Calculated properties

RbAgHgSe2 (space group I-4m2, no. 119) by PET-MAD-S 1.6 (machine-learned potential) -> shear modulus (Hill average) 8.80 GPa, Young's modulus (Hill average) 23.63 GPa, Poisson's ratio (Hill average) 0.343, longitudinal speed of sound in a polycrystal 2.363 km/s, transverse speed of sound in a polycrystal 1.156 km/s, elastic Debye temperature 127.6 K
SrLa4Ag5 (space group P4/mmm), (110) surface, 5.3 Å film by HISS (remark: doubtful: it includes the strain energy of another functional's geometry) -> surface energy 0.75 J/m²
ScRh3B2 (space group P6/mmm, no. 191), neutral v_Sc, 36-atom cell, from the pure elements by LDA (remark: doubtful: it includes the strain energy of another functional's geometry) -> formation energy 4.06 eV
YInO3 (yttrium indate) (space group Pnma, no. 62), Hg_In, 1 in 8 by r2SCAN+D3(BJ) -> theoretical widest gap near the Fermi level 2.096 eV, theoretical gap between filled and empty levels 0.414 eV; vs experiment: undoped YInO3 (P63cm): band gap = 3.8 eV (powder, diffuse reflectance edge)
Sc3Cu3SiGe2 (space group P31m), Zn substituting for Cu, 1 in 9 by PBEsol -> density of states within about 0.4 eV of the Fermi level 0.274 states/eV per atom
Y4N2STe2 (space group C2/m, no. 12) by HSE06 -> theoretical band gap 1.59 eV
Hf2ZrS4Se2 (space group Cm, no. 8) by HSE06+D3 -> mean spacing of the layers 6.148 Å
NbIrCo4 (space group F-43m, no. 216), Mn_Co, 1 in 16 by r²SCAN -> substitution energy -0.21 eV
Pd7Al3(110) surface (space group C2/m, no. 12), 7.7 Å film by HSE06 -> density of states within about 0.2 eV of the Fermi level 0.240 states/eV per atom
Sr3GeSe4 (space group Pmn21, no. 31), neutral v_Ge, 32-atom cell, from the pure elements by r²SCAN (remark: doubtful: the cell, or its vacuum, may be too small for this result) -> formation energy 1.20 eV
MnNiF6(11-20) surface (space group R-3, no. 148), 7.4 Å film by HSE06 -> largest spin moment on one atom 2.740 μB
SrAgGa6 (space group P4/mmm, no. 123) by PET-OMAD-S (machine-learned potential) -> volume 19.9 Å³ per atom
V4NiGa (space group Cmmm, no. 65) by r2SCAN+rVV10 -> density of states within about 0.2 eV of the Fermi level 0.665 states/eV per atom
Ba2Pt3CuGe4 (space group P-4m2), neutral Ge-on-Pt antisite (5-fold site), 30-atom cell, from the pure elements by HSE06 (remark: doubtful: it includes the strain energy of another functional's geometry) -> formation energy 1.03 eV
MgSe (space group P42/mnm), Bi substituting for Se, 1 in 16 by PBEsol -> net spin moment of the cell 1 μB, largest spin moment on one atom 0.315 μB
Ba6ZrS8 (space group Fm-3m, no. 225), neutral v_S (6-fold site), 30-atom cell by MS1 -> net spin moment of the cell 0.002 μB, largest spin moment on one atom 0.000 μB
ordered Ge0.8Si0.2 (space group C2/m, no. 12), neutral Si_Ge (site 3 of 4), 30-atom cell, Si-rich by r²SCAN -> formation energy 0.04 eV
WPt12Cu3 (space group P4/mmm, no. 123), Ni_Pt (site 5 of 5), 4.17% Ni by r²SCAN -> density of states within about 0.4 eV of the Fermi level 0.820 states/eV per atom, net spin moment of the cell 0.002 μB, largest spin moment on one atom 0.001 μB
HfTiSSe3 (space group P3m1, no. 156) by r2SCAN+D3(BJ) -> lattice constant a 3.622 Å, lattice constant c 24.09 Å
Zn2OS(110) surface (space group I-42d, no. 122), 7.0 Å film by WC -> theoretical smallest direct gap 1.899 eV
Co2NiPt3Cu8 (space group C2) by EAM (force field) -> bulk modulus 166 GPa
Pd2Si (space group Fm-3m), (311) surface, 11.9 Å film by r²SCAN -> work function 4.52 eV; vs experiment: Pd2Si (P-62m): work function = 5.1 eV (approximate mid-value of reported values)
Sr2SbBr(100) surface (space group I41/amd, no. 141), 9.7 Å film by r²SCAN -> ionization energy 3.57 eV
Y2Si2O7 (space group P21/m) by r2SCAN+D3(BJ)-ATM -> theoretical widest gap near the Fermi level 6.026 eV, theoretical gap between filled and empty levels 6.026 eV
Hf3ZrC2N2 (space group R3m), neutral C vacancy (next to 6 Hf), 32-atom cell, from the pure elements by r2SCAN+SOC -> formation energy 2.47 eV
Y6Si2PTe3 (space group C2/m), neutral Te vacancy (site 2 of 2), 36-atom cell by PBEsol -> density of states within about 0.4 eV of the Fermi level 0.329 states/eV per atom
Mg2Sc3Ni2, (110) film, about 11 Å thick (on the ordered crystal's own axes), with Li for the outermost Mg by HSEsol -> theoretical band gap 0.00 eV
TaW4 (space group I4/m) by r²SCAN -> formation energy -0.08 eV per atom
Fe3Co2Ni3 (space group P4mm, no. 99) by r²SCAN -> formation energy -0.03 eV per atom
NbW3Mo6 (space group P21/m, no. 11) by r²SCAN -> volume 15.9 Å³ per atom
Cu2CrS4 (space group P-42m), sheet, 2 layers by rVV10 -> ionization energy 5.52 eV
LaCuO3(100) surface (space group P21/c, no. 14), 12.8 Å film by r²SCAN -> surface energy 0.72 J/m²